Within rVV10, GeBi<sub>2</sub>Sb<sub>2</sub>Se<sub>7</sub> (P-3m1, no. 164) is found to have a c<sub>44</sub> of 26.23 GPa and a ν (Hill average) of 0.251.
TbOF (Cmme, no. 67) was studied in PBEsol, where its mass density equals 9.133 g cm⁻³, its average nearest-neighbor distance ⟨d<sub>NN</sub>⟩ equals 2.291 angstrom, its lattice parameter along the a axis equals 4.787 angstrom, its lattice constant b equals 4.834 angstrom, its unit-cell parameter c equals 6.094 angstrom and its ⟨d<sub>NN</sub>⟩ (Tb site, 9-fold coordination) equals 2.398 angstrom. In experiments on TbOF (phase not stated), the density is 7.89 g/cm³.
Within LDA, Pb<sub>7</sub>Si (P-4m2, no. 115) (remark: doubtful) is found to have a density of states N(E) averaged over approximately E<sub>F</sub> ± 0.2 eV of 0.308 states/eV per atom.
Within vdW-DF2, Ba2IrO4 (P4/mmm) is found to have a largest atomic spin magnetic moment of 1.584 Bohr magnetons. In experiments on Ba2IrO4 (I4/mmm), the ordered moment is 0.34 μB (for Ir, muon spin rotation).
Within SCAN, CV<sub>2</sub> (P-3m1, no. 164) (remark: doubtful: the average over energy may be far from the value at the Fermi level itself, and can even change the other way) is found to have a density of states N(E) averaged over approximately E<sub>F</sub> ± 0.2 eV of 0.420 states/eV per atom.
Within LDA, Ru<sub>2</sub>PbS<sub>6</sub> (P-31m, no. 162) (remark: doubtful: it includes the strain energy of another functional's geometry) is found to have a formation energy of -0.45 eV/atom.
Sc3Ir2Ag3 (P-62m) was studied in HSE06, where its computed energy band gap equals 0.00 eV.
La2NiO4 (Cmce) was studied in PBEsol, where its density of states N(E) averaged over approximately E<sub>F</sub> ± 0.4 eV equals 0.269 states/eV per atom, its spin polarization near E<sub>F</sub> equals -42.55 % and its largest atomic spin magnetic moment equals 0.430 Bohr magnetons. Experimentally, it has an ordered moment of 1.7 μB (for Ni, roughly, by neutron diffraction).
CoIr<sub>3</sub>Ru<sub>2</sub> (Amm2, no. 38) (+1% axial strain in the [100] direction) was studied in SevenNet-0 (machine-learned potential), where its strain energy equals 1.066 meV atom⁻¹ and its applied uniaxial stress (σ > 0 for tension) equals 2.427 GPa.
Y<sub>2</sub>O<sub>2</sub>Te (I4/mmm, no. 139) (+2% equibiaxial strain in (110), other strain components zero) was studied in rSCAN, where its computed energy band gap equals 1.33 eV.
Within rVV10, NaLiNb2S4 (P-3m1) (remark: without LO-TO splitting) is found to have a highest Γ-point phonon frequency of 409 cm^-1.
LiSrTeF (P4/nmm, no. 129) was studied in HSE06, where its computed energy band gap equals 3.39 eV.
PtRhV<sub>2</sub> (Cmmm, no. 65) was studied in TM, where its formation energy equals -0.48 eV/atom.
MnMgF<sub>6</sub> (P312, no. 149) was studied in SCAN (remark: doubtful), where its direction-averaged hole mass m<sub>h</sub> (harmonic mean) equals 3.353 m_0.
zincblende CdS (F-43m, no. 216) (+1.5% [110]/[001] shear strain) was studied in DD-RSH-CAM, where its computed lowest direct bandgap equals 2.568 eV. When unstrained CdS (zincblende, F-43m) is measured, the band gap is 2.4 eV (300 K, direct).
Within rVV10, Ru<sub>2</sub>Ta (P6<sub>4</sub>22, no. 181) is found to have a computed energy band gap of 0.00 eV.
Within PBEsol, hexagonal Laves phase Co<sub>3</sub>Mn<sub>2</sub>Ge (P6<sub>3</sub>/mmc, no. 194) (under biaxial strain of -1% in the (11-20) plane) is found to have an average volume per atom of 11.8 A^3/atom.
Within HSE06, Mn<sub>2</sub>Cd<sub>2</sub>SSe<sub>3</sub> (P1, no. 1) (+2.4% axial strain in the [001] direction) is found to have an electron effective mass m* of 0.19 m_0.
Within PET-MAD-S 1.6 (machine-learned potential), BeHgGe2P4 (Aem2) is found to have a transverse wave speed c<sub>T</sub> in a polycrystalline solid of 2.988 km/s and a Debye temperature (elastic) of 364.5 K.
Al6N5As (R3) was studied in HSE06, where its K<sub>0</sub> equals 170 GPa.
Within SOGGA, Hg2Cd3S4Te (R3m) (+0.75% biaxial strain in the (10-10) plane) is found to have an average volume per atom of 26.6 A^3/atom.
Within SevenNet-l3i5 (machine-learned potential), Ag<sub>5</sub>K<sub>7</sub>Sb<sub>4</sub>O<sub>16</sub> (P2, no. 3) is found to have a formation energy of -1.23 eV/atom.
Pt<sub>4</sub>Co<sub>3</sub>Fe<sub>3</sub> (P3m1, no. 156) was studied in MACE-MPA-0 (machine-learned potential), where its c<sub>44</sub> equals 29.50 GPa, its ν (Hill average) equals 0.371, its aggregate compressional wave velocity V<sub>P</sub> equals 4.463 km/s, its transverse wave speed c<sub>T</sub> in a polycrystalline solid equals 2.021 km/s and its Debye temperature (elastic) equals 284.9 K.
Within PBEsol, Cd<sub>4</sub>CaBaAs<sub>4</sub> (Cmmm, no. 65) is found to have a reflectivity at 589 nm of 44.72 %, a n at 589 nm of 4.160, an optical extinction coefficient at a wavelength of 589 nm of 1.864, a n at 193 nm of 0.788 and an optical extinction coefficient at a wavelength of 193 nm of 2.044.
MoNbTaZrS<sub>8</sub> (Cm, no. 8) was studied in r2SCAN+D3(BJ), where its lattice parameter along the a axis equals 25.09 angstrom, its lattice constant b equals 3.346 angstrom, its unit-cell parameter c equals 5.806 angstrom, its mass density equals 5.024 g cm⁻³, its average nearest-neighbor distance ⟨d<sub>NN</sub>⟩ equals 2.459 angstrom and its β (conventional cell) equals 103.3 °.
InBi4Se7 (P-3m1) (-2% biaxial strain in the (0001) plane) was studied in r2SCAN-L (remark: doubtful: the average over energy may be far from the value at the Fermi level itself, and can even change the other way), where its density of states N(E) averaged over approximately E<sub>F</sub> ± 0.4 eV equals 0.228 states/eV per atom.
Mo<sub>6</sub>RuNb (P4/mmm, no. 123) was studied in PET-OMat-S (machine-learned potential) (remark: without LO-TO splitting), where its highest Γ-point phonon frequency equals 254 cm^-1.
SiS2 (C2/m) was studied in SOGGA, where its G<sub>VRH</sub> equals 53.16 GPa, its aggregate Young's modulus Y (VRH) equals 129.3 GPa, its ν (Hill average) equals 0.216, its aggregate compressional wave velocity V<sub>P</sub> equals 6.899 km/s and its transverse wave speed c<sub>T</sub> in a polycrystalline solid equals 4.153 km/s.
C<sub>2</sub>I<sub>4</sub>O<sub>2</sub>Pt<sub>2</sub> (C2/c, no. 15) (+1.6% equibiaxial strain in (010), other strain components zero) was studied in rev-vdW-DF2 (remark: doubtful), where its electron effective mass m* equals 2.68 m_0.
Within PBEsol, Sn<sub>4</sub>K<sub>2</sub>SeS<sub>7</sub> (P1, no. 1) (under biaxial strain of +2% in the (010) plane) (remark: doubtful) is found to have a direction-averaged hole mass m<sub>h</sub> (harmonic mean) of 2.446 m_0.
Within MACE-MPA-0 (machine-learned potential), SnInCd<sub>2</sub> (P2<sub>1</sub>/m, no. 11) is found to have an average volume per atom of 26.0 A^3/atom.
Within HSE06, Ni<sub>2</sub>PtCo<sub>3</sub>FeMn (P2/m, no. 10) (+3.6% equibiaxial strain in (001), other strain components zero) is found to have a net spin moment of 1.90 μB/atom.